1. CdGa2O4 (I-4): r2SCAN lowest zone-center optical phonon frequency (negative if imaginary) 105.6 1/cm
2. tetragonal Sr3ZrRuO7 (I4mm, No. 107): r2SCAN (remark: doubtful: it includes the strain energy of another functional's geometry) ΔE_f -2.9 eV per atom
3. Zr3Si3N8 (R3), +0.5% uniaxial strain along [0001]: PBE strain averaged over the two transverse directions -0.147 %
4. tetragonal Na4MnN2S (P4/mmm, No. 123), at 3 GPa: PBEsol electronic DOS in a window of about ±0.2 eV centered on the Fermi energy 0.218 states/eV per atom
5. monoclinic YGaAlN3 (Cm, No. 8): PBEsol ΔE_f -1.2 eV per atom
6. ZnTe, +0.8% biaxial strain in the (001) plane: PBE0@PBE theoretical energy gap 2.8 eV; vs measured: unstrained ZnTe (zinc blende, F-43m): band gap = 2.25 eV
7. cubic Cu3Co (Fm-3m, No. 225): PBE (remark: not the ground state) volume per atom 12 Å^3/atom
8. trigonal InGaN2 (P3m1, No. 156): GFN1-xTB (tight binding) lowest zone-center optical phonon frequency (negative if imaginary) 78.71 1/cm
9. rhombohedral Sb2Se2Te (R-3m, No. 166): HSE06 theoretical min. direct gap 0.417 eV
10. monoclinic Sn2Ge2SeTe3 (Cm, No. 8), -1.6% uniaxial strain along [001]: PBE theoretical min. direct gap 0.432 eV
11. orthorhombic RbLaCuO3 (Imm2, No. 44): MACE-MPA-0 (machine-learned potential) lowest zone-center optical phonon frequency (negative if imaginary) -145.8 1/cm
12. berndtite (SnS2) (P-3m1, No. 164), at 4.5 GPa: HSE06 theoretical min. direct gap 2.221 eV; vs measured: SnS2 (P-3m1) at ambient pressure: smallest direct gap = 2.88 eV (optical measurement)